Simulation summary

crystal, symmetry, system, measured, functional, remark, result
rock-salt HfN, "Fm-3m, #225", -, -, r2SCAN, -, density of states within about 0.2 eV of the Fermi energy 0.302 states/eV per atom; average Fermi velocity 10.99 10⁵ m/s
YInAl2O6, "R32, #155", -, -, PBE0, -, theoretical bandgap 4.53 eV
Si4C3Ge, P63mc, -, -, HSE06, -, theoretical bandgap 0.64 eV
Ga4TeSe3, P3m1, -1.5% uniaxial strain along [1-100], -, PBE+D3(BJ), -, theoretical bandgap 0.57 eV
Tl4O3, -, "sheet, +2% biaxial strain in its plane", -, LDA, -, ionisation energy 4.99 eV
MnFe2, C2/m, -1.2% uniaxial strain along [001], -, PBEsol, -, total magnetic moment per atom 0.00 Bohr magnetons per atom
SbNbAs2I2, Imm2, -, -, PET-OMAD-S (machine-learned potential), -, polycrystalline shear modulus in the Voigt-Reuss-Hill approximation 11.83 GPa; Hill-averaged Young's modulus 28.40 GPa
GaP, "R-3m, #166", "(11-20)-plane biaxial strain: +1%, cell clamped out of plane", "unstrained GaP (zincblende, F-43m): highest zone-centre phonon 365 cm⁻¹ (quoted experimental phonon frequency)", r2SCAN, without LO-TO splitting, highest optical phonon frequency at Γ 453 cm^-1
Au3Si, "Fm-3m, #225", -, -, PET-OMat-S (machine-learned potential), without LO-TO splitting, highest optical phonon frequency at Γ 117 cm^-1
Mn2Co2N, "Cmmm, #65", uniaxial [100] strain of +1.5%, -, PBEsol, -, "density of states within about 0.2 eV of the Fermi energy 0.775 states/eV per atom; DOS spin polarization near EF 19.20 %; maximum spin magnetic moment on a single atom 2.543 μB; ΔE vs. the undeformed cell 1.097 meV/atom; σ (uniaxial, tension positive) 2.261 GPa"
ordered Sc0.4In0.2Al0.4N, "R-3m, #166", ε_biax = -1.2% in the (11-20) plane, -, PET-MAD-S 1.6 (machine-learned potential), -, average volume per atom 10.1 Å³/atom
Y2MgSnO6, "P4/mmm, #123", -, -, MACE-MPA-0 (machine-learned potential), -, formation energy from the elements -2.58 eV atom⁻¹
Zn2PH, "P-6m2, #187", under 6 GPa, -, PBEsol, -, density of states within about 0.2 eV of the Fermi energy 0.074 states/eV per atom
Ti12Cd2TlSn, P-6m2, -, -, PBEsol, without LO-TO splitting, highest optical phonon frequency at Γ 259 cm^-1
Sr2IrNiO6, "I4/m, #87", -, -, PBE, -, total magnetic moment per atom 0.49 Bohr magnetons per atom
MgCd3S2Se2, Cm, "-3% biaxial strain in the (001) plane, other dimensions held", -, PBEsol, -, effective mass of electrons 0.13 m_0